Computed values

Within HSE06+D3(BJ), C14H12F12I2N2 (space group P-1, No. 2) is found to have a volume of 12.2 Å^3/atom. Experimentally, C14H12F12I2N2 (P-1) has a volume of 12.08 Å³/atom (90 K, diffraction).

C4H2N2O4 (space group P21/c) was studied in SevenNet-0+D3(BJ) (machine-learned potential) (remark: doubtful: it relaxed to a cell whose proportions differ from the given one's by over 8%), where its volume equals 9.9 Å^3/atom. Experimentally, C4H2N2O4 (P21/c) has a volume of 10.12 Å³/atom (293 K, diffraction).

Within HSE06+D3(BJ), C8H10N2 (space group P21/c, No. 14) (at p = 6 GPa) is found to have a volume of 6.9 Å^3/atom. In the lab, C8H10N2 (P21/c) at ambient pressure shows a volume of 9.35 Å³/atom (295 K, diffraction).

Within HISS, Zr2InTe4 (space group P2/m, No. 10) is found to have a volume of 34.0 Å^3/atom.

Within PET-OMat-S (machine-learned potential), Sn2Ge3Se2Te3 (space group Imm2) is found to have a volume of 28.5 Å^3/atom.

AgRu (space group R-3m, No. 166) was studied in AM05, where its volume equals 14.8 Å^3/atom.

Within DFT (PBEsol), BaAg2Ge2 (space group I4/mmm) (+1.6% uniaxial strain along [100]) is found to have a volume of 22.3 Å^3/atom. When unstrained BaAg2Ge2 (I4/mmm) is measured, the volume is 22.42 Å³/atom (diffraction).

pyrochlore calcium pyrotantalate ([111] axis strained uniaxially by +1.6%) was studied in PET-MAD-S 1.6 (machine-learned potential), where its volume equals 13.0 Å^3/atom. Measurements on unstrained Ca2Ta2O7 (Fd-3m) find a volume of 12.67 Å³/atom (diffraction).

Within r²SCAN+rVV10, VMo2TaSe8 (space group P3m1, No. 156) ([11-20] axis strained uniaxially by -1.5%) is found to have a volume of 21.0 Å^3/atom.

AuPb4P2 (space group C2/m) was studied in hybrid DFT (HSE06), where its volume equals 27.9 Å^3/atom.

chalcopyrite copper aluminium disulphide was studied in DFT (r2SCAN), where its volume equals 18.5 Å^3/atom. In experiments on CuAlS2 (I-42d), the volume is 18.38 Å³/atom (diffraction).

Within DFT (PBEsol), Pd2NiIn (space group P4/mmm) is found to have a volume of 14.7 Å^3/atom.